HSE06 gives GeSiO4 (space group Cmmm) a calculated lowest direct bandgap of 5.37 eV and a calculated E_g (with SOC) of 5.37 eV.
r2SCAN+rVV10 predicts that NaLiMnBi3 (space group P4/nmm) has a max. atomic moment of 4.23 Bohr magnetons, a spontaneous magnetization of 0.00 T, an abs(P(E_F)) of 0.00 % and an E(lowest non-FM order) − E(FM) of -111 meV per magnetic atom.
r2SCAN+U, Reuss's bound at 300 K predicts that Er2Mo2O7 (space group I41/a) has a K_R (300 K, r2SCAN+U) of 193.1 GPa.
PBEsol gives Zr3RuC (space group P4/mmm) a ΔH_f of -0.6 eV/atom.
r2SCAN+U gives aluminum orthovanadate (space group P3121) a total magnetic moment per atom of 0.0 Bohr magnetons per atom.
Boltzmann equation in PET-MAD, on a structure that the potential relaxed and DFT didn't gives tricalcium divanadate (space group P21/c) (temperature: 300) a fractional contribution of the wave-like channel to κ_ph at T = 300 K from the BTE using a machine-learning potential (MLP) of 12.28 %, a MLIP-BTE ratio of four-phonon to total scattering for heat-conducting modes at T = 300 K of 7.6 %, a MLIP-BTE mean free path Λ_50 at 50% thermal conductivity accumulation at 300 K of 21.0 nm, a BTE-calculated a-axis lattice thermal conductivity κ_L at T = 300 K using a machine learning potential (MLP) of 2.00 W/(m·K), a phononic thermal conductivity κ_ph parallel to the crystallographic b axis at 300 K from the BTE with a machine learning potential (MLP) of 3.52 W/(m·K) and a c-axis κ_lat at 300 K from Boltzmann transport with a machine-learned force field of 3.45 W/(m·K). Experimentally, Ca3V2O8 (R3c) has a thermal conductivity of 0.014 W/(cm K) (single crystal).
r2SCAN+rVV10 gives NaSnN (space group R3m) a volume per atom of 17 Å³ per atom. When NaSnN (P63mc) is measured, the volume is 17.44 Å³/atom (220 K, diffraction).
r2SCAN+U predicts that majindeite (Mg2Mo3O8) has a bulk elastic modulus of 179 GPa.